Simulation summary

We ran PBE on the (110) surface of HfSiO4 (F-43m) (11.6 Å film) and found that its electron affinity is 4.68 eV.
When rhombohedral ordered Mg0.5Zn0.5O(11-20) surface (R-3m) (7.5 Å thick) is calculated with PBE, the electron affinity is 3.41 eV.
When an ultrathin sheet of Se3Y2 is calculated with vdW-DF-C09, the electron affinity is 4.57 eV.
When alpha-PbO2-type GeO2(010) surface (5.4 Å thick) is calculated with PBE0@PBE, the electron affinity is 5.57 eV.
When hexagonal SSe2Y2(11-20) surface (P-6m2) (4.4 Å thick) is calculated with PBE, the electron affinity is 3.96 eV.
When rhombohedral AuIrSn2Zr2(11-20) surface (R3m) (4.5 Å thick) is calculated with PBE, the electron affinity is 3.94 eV.
We ran PBE on scheelite-type MoO4Sr(001) surface (9.1 Å thick) and found that its electron affinity is 3.52 eV.
When an ultrathin sheet of trigonal SSeW (P3m1) (1L) is calculated with r2SCAN (remark: doubtful), the electron affinity is 4.00 eV.
We ran HSE06 on an ultrathin sheet of GaGeTe and found that its electron affinity is 3.95 eV.
We ran PBEsol on the (100) surface of HfO2 (P42/nmc) (12.4 Å film) and found that its electron affinity is 1.85 eV. Experiment gives HfO2 (phase not stated) an electron affinity of 2.7 eV.
When an ultrathin sheet of CdI2-type I2Mg (P-3m1) (1L) is calculated with LDA, the electron affinity is 3.10 eV.
We ran LDA on wurtzite OZn(10-10) surface (5.6 Å thick) and found that its electron affinity is 4.75 eV. When the (10-10) surface of OZn (P63mc) is measured, the electron affinity is 4.6 eV ((10-10) face).
We ran HSE06@PBE on the (11-20) surface of Sn2GeSeTe2 (P3m1) (6.5 Å film) and found that its electron affinity is 4.00 eV.
We ran LDA on a sheet of CaAsTe3 (R-3) (3 layers) and found that its electron affinity is 5.16 eV.
When wurtzite HgS(10-10) surface (3.6 Å thick) is calculated with WC, the electron affinity is 3.87 eV.
When the (11-20) surface of Ga2AlP2As (P3m1) (4.0 Å film) is calculated with SCAN, the electron affinity is 3.68 eV.